| Formula | Space group | Case | Method | Remark | Theoretical band gap [eV] | measured |
|---|---|---|---|---|---|---|
| rhombohedral GaSbPAs | No. 160 | - | r2SCAN | - | 0.3 | - |
| orthorhombic Ni₃Cu₃Sn₂ | No. 25 | -1% biaxial strain in the (001) plane | PBEsol | - | 0.0 | - |
| trigonal AlBCSe | No. 156 | on the lattice of AlBCS | rVV10 | - | 0.0 | - |
| monoclinic Mg₂ZnO₃ | No. 12 | C2/m order with 44% unlike pairs | HSE06@PBE | - | 5.0 | - |
| cubic NaLaSn₂O₆ | No. 225 | - | HSE06 | - | 3.5 | - |
| tetragonal Sn₂CO₂ | No. 119 | - | PBEsol | doubtful: the gap is so narrow that the bands may be crossed or inverted | 0.1 | - |
| monoclinic Li2ZrO3 | C2/c | +1.5% biaxial strain in the (001) plane | HSE06@PBE | - | 5.8 | unstrained Li2ZrO3 (C2/c): smallest direct gap = 5.5 eV (powder, UV-vis diffuse reflectance) |
| anti-CdCl2-type cesium monoxide | - | -1.2% biaxial strain in the (0001) plane | HSE06@PBE | - | 2.3 | unstrained Cs2O (R-3m): band gap = 2.0 eV (approximate) |
| NiAgCu4Al2 | R3m | +1.6% uniaxial strain along [11-20] | PBE | - | 0.0 | - |
| cubic cesium hexabromopalladate | No. 225 | on the lattice of Cs2PdI6 | PBEsol | - | 0.9 | unstrained Cs2PdBr6 (Fm-3m): band gap = 1.6 eV (indirect) |
| hexagonal AgBSn | No. 194 | - | LAK | - | 0.0 | - |
| hexagonal Sr₂Sc₂CAs₂ | No. 187 | - | PBE | - | 0.0 | - |
| Zn3P2 | Ia-3 | - | HSE06@PBE | - | 1.0 | Zn3P2 (P42/nmc): band gap = 1.5 eV |
| rhombohedral boron subphosphide | No. 166 | +2% biaxial strain in the (10-10) plane | HSE06@PBE | - | 3.2 | unstrained B6P (boron carbide type, R-3m): band gap = 3.3 eV (300 K, indirect, E perpendicular to c, optical absorption) |
| rhombohedral RuFe₃Si₄ | No. 146 | - | HSE06 | doubtful: the step to a band edge, which was taken from another method's bands, may not hold here | 1.2 | - |
| monoclinic Hf₃ZrN₄ | No. 15 | - | LAK | - | 0.0 | - |